Simulation summary

formula & symmetry & method & density of states N(E) averaged over approximately E$_{F}$ ± 0.2 eV [states/eV per atom] & electron spin polarization in an energy window around E$_{F}$ [%] & maximum site-projected spin moment [μB] & lab value \\
\hline
UGeS & #129 & HSEsol & 0.276 & 12.90 & 1.906 & ordered moment = 1.26 μB (for U, 4 K, neutron powder diffraction) \\